TiNb2CN2 (No. 44), +0.75% uniaxial deformation along [001] | PBEsol | lattice constant a 3.057 Å | lattice constant b 4.333 Å | lattice constant c 9.369 Å | density 7.324 g/cm³ | mean distance to the nearest neighbour 2.145 Å | shortest distance from Nb to its first shell of neighbours 2.168 Å
LiAu6Cd intermetallic (No. 123) | PBE | density of states within about 0.2 eV of the Fermi level 0.308 states/eV per atom
ordered InSe0.5S0.5, freestanding sheet | RPBE (remark: doubtful) | ionization potential 5.9 eV
zinc-blende GaN (F-43m) | r²SCAN (remark: without LO-TO splitting) | highest zone-center phonon frequency 546 cm⁻¹ [experimental value: highest zone-centre phonon = 552 cm⁻¹]